LDA predicts that Ba₃Fe₂O₆ (I4/mmm) has a volume per atom of 14.6 Å³ per atom. PBE0 gives K₃Cl₂Br (P-3m1) (+2% (0001) biaxial strain) a calculated min. direct gap of 6.738 eV. GFN1-xTB (tight binding) predicts that NbWSSe₃ (P3m1) (-1% (0001) biaxial strain) (remark: doubtful: it relaxed to a cell whose proportions differ from the given one's by over 8%) has a DOS near EF (about ±0.2 eV) of 0.799 states/eV per atom, a total energy per atom referenced to zero strain of 1.735 meV atom⁻¹ and a mean biaxial stress (tension positive) of -1.685 GPa. PET-OMat-S (machine-learned potential) gives Ag₃Cu₃Sn₂ (Amm2) a modulus of rigidity (Hill average) of 17.88 GPa and an aggregate Young's modulus Y (VRH) of 50.09 GPa. PBEsol gives Hf₂TiSiO₈ (I-4m2) (uniaxially strained by +2.4% along [110]) a total energy per atom referenced to zero strain of 3.017 meV atom⁻¹ and a uniaxial stress (tension positive) of 3.615 GPa. PBEsol gives spinel magnesium thiochromite a volume per atom of 18.2 Å³ per atom. PBEsol gives a two-dimensional (2D) nanosheet of PbSiAs₂ an average in-plane Young's modulus Y2D of 65.47 N/m. SevenNet-l3i5 (machine-learned potential) gives Ta₃Co₃Ge₂Si (P-6) a modulus of rigidity (Hill average) of 53.31 GPa, an aggregate Young's modulus Y (VRH) of 146.0 GPa, a c11 of 241.7 GPa, a c12 of 149.1 GPa, a c13 of 166.2 GPa and a c33 of 235.4 GPa. PBE+U gives NaMn₂TlF₇ (Imm2) a largest local spin magnetic moment μ_spin of 4.610 μ_B. PBE gives MgLi₃ (P6₃/mmc) a mass density of 0.926 g/cc, a ⟨dNN⟩ of 3.040 Å, an a of 6.108 Å, a c-axis lattice parameter of 5.008 Å and a Li-site bond length averaged over the 12 nearest neighbours of 3.057 Å. PET-OMat-S+D3(BJ) (machine-learned potential) gives In₃GaTeSe₃ (P3m1) a volume per atom of 29.6 Å³ per atom. rev-vdW-DF2 predicts that SnPd₄Te₅Se₅ (P3m1) has an E_f of -0.25 eV per atom. optB88-vdW predicts that W₂Se₃S (Cm) (+1.5% (100) biaxial strain) has a hole effective mass (harmonic mean over directions) of 0.769 mₑ, a total energy per atom referenced to zero strain of 6.478 meV atom⁻¹ and a mean biaxial stress (tension positive) of 3.276 GPa. PW91 predicts that Sr2HfTiO6 (I4/m) (remark: doubtful) has a hole effective mass (harmonic mean over directions) of 1.886 mₑ. LDA predicts that HZO (HfZrO₄) (Pmmn) (+0.8% (001) biaxial strain) has a calculated min. direct gap of 4.054 eV. LDA gives WSi (P-6m2) a DOS near EF (about ±0.2 eV) of 0.332 states/eV per atom, a mean Fermi velocity ⟨vF⟩ of 4.883 10⁵ m/s, an isotropically averaged Drude plasma energy of 3.832 eV, a Drude plasma frequency for light polarized in the basal plane of 3.504 eV, an intraband plasma frequency ωp (E ∥ c) of 4.415 eV and a ρ × λ (directional average) of 17.66 10⁻¹⁶ Ω m². r²SCAN predicts that Cd₃S₂Te (P-3m1) has a DOS near EF (about ±0.2 eV) of 0.149 states/eV per atom. RPBE gives NaAgClBr (R3m) a K0 of 22 GPa. SevenNet-0 (machine-learned potential) gives Sc₂PbHfO₆ (P4/mmm) a lowest zone-center optical phonon frequency (negative if imaginary) of -255.4 cm^-1. PBE gives a sheet of LiAlBr4 a calculated Eg of 3.19 eV. PBE predicts that ScBi₂FeO₆ (R3) (remark: doubtful) has an electron effective mass m* of 3.70 mₑ. PBE predicts that V₃PdHg₈ (P4/mmm) (same cell size and shape as V₃PdZn₈) has a magnetization M of 0.09 μ_B/atom. PBEsol gives CuIn₂Sn₂ (C2/c) (+1% (100) biaxial strain) a calculated Eg of 0.00 eV. PBE gives aktashite (Cu₆Hg₃As₄S₁₂) (uniaxial strain ∥ [0001]: +1.5%, transverse dimensions constant) (remark: doubtful: the gap is so narrow that the bands may be inverted) a hole effective mass (harmonic mean over directions) of 0.194 mₑ. PBE predicts that Ba2TiPbO6 (Amm2) has a calculated Eg of 0.62 eV. CHGNet 0.3.0 (machine-learned potential) predicts that TaWC₂ (P4/mmm) (+1.2% (100) biaxial strain) has a volume per atom of 11.0 Å³ per atom. PET-OMAD-S (machine-learned potential) predicts that LiMgH₂ (P4/mmm) (external pressure of 10 GPa) has a c44 of 8.86 GPa, a VRH Poisson's ratio of 0.364, a polycrystalline longitudinal sound velocity of 8.122 km/s, a transverse wave speed cT in a polycrystalline solid of 3.760 km/s and a ΘD (elastic) of 596.1 K. PBE gives InGa₃N₄ (P3m1) (-0.5% (0001) biaxial strain) a total energy per atom referenced to zero strain of 0.666 meV atom⁻¹ and a mean biaxial stress (tension positive) of -1.679 GPa. PET-OMat-S (machine-learned potential) gives Ag₄CuAl₅ (P-6m2) (external pressure of 3 GPa) a volume per atom of 15.7 Å³ per atom. r2SCAN+rVV10 gives calcium chloride (CaCl₂) (Fm-3m) an E_f of -2.77 eV per atom. Experiment gives CaCl2 (Pnnm) a formation enthalpy of -795.7 kJ/mol, or -2.749 eV/atom (298 K, experimental value from the JANAF tables). LDA gives La₂Ag₄PbGa (R-3m) a volume per atom of 21.5 Å³ per atom. HSE06@PBE gives Ga2S3 (Imm2) (at 4 GPa) a calculated Eg of 2.72 eV. Experiment gives Ga2S3 (monoclinic, Cc) at ambient pressure a band gap of 3.05 eV (single crystal, 300 K, thermoreflectance).